| compound | symmetry | case | method | remark | result | measured |
|---|---|---|---|---|---|---|
| antifluorite lithium telluride | Fm-3m | under an applied pressure of 4.5 GPa | PBE | - | cell volume per atom 20 A^3/atom | Li2Te (Fm-3m) at ambient pressure: volume 22.93 Å³/atom (diffraction) |
| fcc Ir | Fm-3m | - | LDA | - | DOS near E_F (about ±0.4 eV) 0.907 states/eV per atom | - |
| Al3NSb2 | I-4m2 | - | PW91 | - | calculated bandgap 0.0 eV | - |
| Rb | Im-3m | +0.8% biaxial strain in the (001) plane | PBEsol | doubtful: the k-mesh, or the interpolation on it, may be too coarse | mass per unit volume 1.644 g/cm³; nearest-neighbor distance averaged over all atoms 4.823 Å; smallest first-neighbour distance of rubidium 4.823 Å; distance from rubidium to the furthest atom in its first coordination sphere 4.823 Å; lattice strain Δd/d_0 of the (001) planes -1.805 % | unstrained Rb (bc cubic, Im-3m): density 1.53 g/cm³ (293 K) |
| wurtzite ZnSe | P63mc | - | PBEsol | without LO-TO splitting | maximum zone-center phonon frequency (no LO-TO splitting) 216 1/cm | ZnSe (zinc blende, F-43m): highest zone-centre phonon 205 cm⁻¹ (powder, 300 K, Raman scattering) |
| ordered In0.5Al0.5Sb | P-4m2 | - | PBEsol | - | bulk modulus B_0 48 GPa | - |
| alpha-Ti | P63/mmc | - | PW91 | - | cell volume per atom 17 A^3/atom | volume 17.64 Å³/atom (diffraction) |
| TiCuAl2 | P4/mmm | - | PBEsol | - | resistivity ρ at 300 K 11 uOhm cm | - |
| geikielite (magnesium metatitanate) | - | - | mBJ | - | calculated bandgap 4.6 eV | band gap 3.7 eV (298 K) |
| HfSn3O8 | Immm | - | r2SCAN+rVV10 | - | calculated bandgap 2.4 eV | - |
| orthorhombic OsB2 | Pmmn | - | r2SCAN | - | cell volume per atom 9 A^3/atom | volume 9.14 Å³/atom (diffraction) |
| Ru3Ir | P-6m2 | - | r2SCAN | - | cell volume per atom 14 A^3/atom | - |
| GaAl2P2Sb | Cm | - | PET-OMat-S (machine-learned potential) | doubtful | lattice thermal conductivity (κ_xx + κ_yy + κ_zz)/3 at 300 K 19.71 W/m·K; isotropic average of the lattice thermal conductivity tensor at 300 K in the absence of isotopic disorder 20.00 W/m·K | - |
| ordered Ga0.5Al0.5Sb | P-4m2 | -1.2% biaxial strain parallel to (001) | PET-OMAD-S (machine-learned potential) | - | cell volume per atom 28 A^3/atom | - |
| ThCr2Si2-type BaCu2S2 | - | +3% biaxial (001) strain at constant perpendicular cell length | PBEsol | doubtful | ΔE vs. the undeformed cell 13.73 meV atom⁻¹; direction-averaged in-plane stress σ_ip (positive for tension) 4.505 GPa | - |
| B2 cobalt aluminide | - | - | r2SCAN | - | cell volume per atom 11 A^3/atom | - |
| Sc3PbSe4 | Pm-3m | - | LAK | - | DOS near E_F (about ±0.4 eV) 0.572 states/eV per atom | - |
| half-Heusler ScNiSb | F-43m | - | PBEsol | - | calculated bandgap 0.3 eV | band gap 0.38 eV (Arrhenius fit of resistivity) |
| GaBPSb | P3m1 | +3% biaxial strain in the (0001) plane | PBEsol | - | a-axis lattice constant 3.849 Å; c-axis length 6.229 Å; mass per unit volume 4.848 g/cm³; nearest-neighbor distance averaged over all atoms 2.176 Å; smallest first-neighbour distance of boron 1.991 Å; distance from boron to the furthest atom in its first coordination sphere 1.991 Å | - |
| InAl2As3 | I-4m2 | - | GFN1-xTB (tight binding) | doubtful: it relaxed to a cell whose proportions differ from the given one's by over 8% | cell volume per atom 23 A^3/atom | - |
| wurtzite ZnS | P63mc | -1% biaxial strain in the (0001) plane | Stillinger-Weber (force field) | - | ΔE vs. the undeformed cell 1.466 meV atom⁻¹; direction-averaged in-plane stress σ_ip (positive for tension) -1.251 GPa | - |
| Mg4Ag3PdSb4 | P-43m | - | PET-OMAD-S (machine-learned potential) | - | E_f -0.3 eV per atom | - |
| TaTi3C4 | Pm-3m | - | PET-OMAD-S (machine-learned potential) | - | polycrystalline transverse sound velocity 4.771 km/s; θ_D from elastic constants 726.1 K | - |
| wurtzite indium(III) nitride | P63mc | - | PET-OMAD-S (machine-learned potential) | - | isotropic shear modulus μ (Hill approximation) 49.96 GPa; E_Hill 132.8 GPa; elastic constant C11 201.0 GPa; elastic constant C12 102.2 GPa; elastic constant C13 86.28 GPa; elastic constant C33 215.1 GPa | C12 104 GPa (wurtzite, 300 K); InN (P63mc): C11 225 GPa (film, grazing-incidence inelastic x-ray scattering), C13 108 GPa (film, grazing-incidence inelastic x-ray scattering), C33 265 GPa (film, grazing-incidence inelastic x-ray scattering) |